- rhombohedral Sc₃NO₃ (space group #166): DFT-PBEsol volumetric mass density 3.803 g/cm^3, nearest-neighbor distance averaged over all atoms 2.059 angstrom, cell parameter a 6.250 angstrom, c lattice constant 15.25 angstrom, average distance from the Sc site to its first coordination shell 2.111 angstrom
- orthorhombic Si₄CGe₃ (space group #38), uniaxially strained by -1% along [010]: revPBE density of states within about 0.2 eV of the Fermi energy 0.109 states/eV per atom
- trigonal Co₃PdFe₂ (space group #156): DFT-PBEsol net magnetic moment μ 1.76 μ_B/atom
- orthorhombic ZrSi₃CGe₃ (space group #25): DFT-PBEsol volumetric mass density 4.325 g/cm^3, nearest-neighbor distance averaged over all atoms 2.181 angstrom, cell parameter a 3.872 angstrom, unit-cell edge length b 7.058 angstrom, c lattice constant 5.695 angstrom, mean Zr-site bond distance (CN = 4) 2.442 angstrom
- rhombohedral Pt₃NiAl₄ (space group #146), under biaxial strain of -0.5% in the (0001) plane: rev-vdW-DF2 density of states within about 0.2 eV of the Fermi energy 0.184 states/eV per atom
- trigonal ordered InSe₀.₅S₀.₅ (space group #164): PBE+D3(BJ) lowest ω_opt(Γ) (< 0 if imaginary) 19.23 cm⁻¹
- Au5Sb (space group R32): PET-OMAD-S (machine-learned potential) formation enthalpy 0.03 eV per atom
- TiSnSe₄, atomically thin sheet: PW91 work function 5.75 eV
- cubic Ag (elemental silver) (space group #229): DFT-PBEsol volume 17.1 A^3/atom; vs observed: Ag (Fm-3m): volume = 17.05 Å³/atom (293 K, diffraction)
- tetragonal Cs₆O₂BrI (space group #123): GW (G0W0@PBE) theoretical band gap Eg 1.10 eV
- Sb2S3 (space group R-3m): PBE+D3(BJ) volumetric mass density 4.782 g/cm^3, nearest-neighbor distance averaged over all atoms 2.705 angstrom, cell parameter a 3.879 angstrom, c lattice constant 27.15 angstrom, mean Sb-site bond distance (CN = 6) 2.766 angstrom; vs observed: Sb2S3 (orthorhombic, Pnma): density = 4.64 g/cm³
- Cd3SSeTe (space group P3m1): DFT (r2SCAN) theoretical Eg (direct) 0.451 eV
- orthorhombic ordered Ta₀.₅Nb₀.₅N (space group #44), under biaxial strain of +3% in the (001) plane: PET-MAD-S 1.6 (machine-learned potential) E(ε) − E(0) 41.70 meV/atom, mean biaxial stress (tension positive) 20.16 GPa
- BiBr3, sheet: DFT-PBE VBM depth below vacuum 7.28 eV
- trigonal ScLuAl₂O₆ (space group #164), constrained to the YLuAl₂O₆ lattice: DFT-PBE nearest-neighbor distance averaged over all atoms 1.956 angstrom, mean Sc-site bond distance (CN = 6) 2.200 angstrom
- K2CuLaCl6 (space group Fm-3m), at 2 GPa: PBE+D3 volume 27.5 A^3/atom
- tetragonal ordered Ba₀.₅Sr₀.₅O₂ (space group #97): DFT-PBEsol volume 14.9 A^3/atom
- monoclinic Ga₃Al₃N₅As (space group #8), +2% biaxial strain in (001), no Poisson relaxation: MACE-MPA-0 (machine-learned potential) E(ε) − E(0) 10.27 meV/atom, mean biaxial stress (tension positive) 6.157 GPa
- trigonal WSeTe (space group #156): HSE06@PBE theoretical band gap Eg 0.75 eV
- Fe2SbPSe6, sheet: DFT (r2SCAN) largest single-site spin moment (m_max) 1.156 μ_B
- tetragonal InAl₂Bi₃ (space group #119): DFT-PBE volume 35.5 A^3/atom
- orthorhombic PdNiSi₂ (space group #31), under biaxial strain of +2% in the (010) plane: DFT (LDA) cell parameter a 3.459 angstrom, unit-cell edge length b 5.238 angstrom, c lattice constant 5.889 angstrom, volumetric mass density 6.889 g/cm^3, nearest-neighbor distance averaged over all atoms 2.337 angstrom, shortest bond length from Pd to its first coordination sphere 2.323 angstrom
- monoclinic Ti₂ZrMoSi₄ (space group #6), uniaxially strained by +2.4% along [100]: DFT-PBE cell parameter a 5.181 angstrom, unit-cell edge length b 3.679 angstrom, c lattice constant 6.543 angstrom, volumetric mass density 5.264 g/cm^3, nearest-neighbor distance averaged over all atoms 2.514 angstrom, shortest bond length from Si to its first coordination sphere 2.409 angstrom
- In5P4As (space group R3m): GFN1-xTB (tight binding) bulk modulus K 65 GPa